First-principles data

[PBEsol] antiperovskite Li3SH: lattice constant a = 3.765 angstrom, calculated density = 1.677 g/cm^3, average nearest-neighbor distance ⟨dNN⟩ = 2.038 angstrom [measured: a = 3.852 Å (cubic antiperovskite, 300 K, synchrotron powder XRD)]
[PBEsol] ScCu3Al2O6 [P-3m1, no. 164]: theoretical energy band gap = 1.88 eV
[r²SCAN-L] In4BiSb3 [I4mm], at 1 GPa: V/N = 29.3 Å³/atom
[LDA] hexagonal diamond Si [P63/mmc, no. 194] (remark: without LO-TO splitting): top zone-centre optical mode = 506 cm-1 [measured: highest zone-centre phonon = 516 cm⁻¹ (4-layer polytype, powder, Raman at room temperature)]
[PET-OMAD-S (machine-learned potential)] AlB2N3 [P3m1, no. 156], (11-20) biaxial strain, ε = -1%: strain energy per atom = 3.232 meV/atom, direction-averaged in-plane stress σip (positive for tension) = -7.156 GPa
[LDA] ZrCo2P2 [I4/mmm, no. 139] (remark: doubtful: it includes the strain energy of another functional's geometry): ΔHf = -1.03 eV per atom
[GFN1-xTB (tight binding)] Al6P5As [P-4m2, no. 115]: Hill-averaged shear modulus GH = 36.15 GPa, E_Hill = 92.42 GPa, second-order elastic constant C11 = 125.2 GPa, second-order elastic constant C12 = 29.56 GPa, second-order elastic constant C13 = 53.52 GPa, second-order elastic constant C33 = 101.3 GPa
[r2SCAN] HfTaZnGa [I-4m2, no. 119]: lowest zone-center optical phonon frequency (negative if imaginary) = 107.0 cm-1
[LDA] Te2P2S [R-3m, no. 166]: hole effective mass (harmonic mean over directions) = 0.210 m_e, Hill-averaged shear modulus GH = 30.17 GPa, E_Hill = 74.17 GPa, second-order elastic constant C11 = 138.3 GPa, second-order elastic constant C12 = 27.40 GPa
[PBEsol] AgBO2 [C2/m] (remark: without LO-TO splitting): top zone-centre optical mode = 1216 cm-1
[PBEsol] Ni3Al2Sn [P-3m1, no. 164] (remark: without LO-TO splitting): top zone-centre optical mode = 304 cm-1
[HSE06] VTiSiC3 [P3m1, no. 156], under an applied pressure of 6 GPa: lowest zone-center optical phonon frequency (negative if imaginary) = 107.5 cm-1
[PET-OMAD-S (machine-learned potential)] InAlBAs3 [Pmn21, no. 31]: B0 = 74 GPa
[HSE06] SnGe2Si2 [Imm2]: V/N = 23.9 Å³/atom
[LAK] InAl3P3As [Amm2], at 0.5 GPa: theoretical smallest direct gap = 1.744 eV
[HSE06] Ca4MgAg [P4/mmm]: theoretical energy band gap = 0.00 eV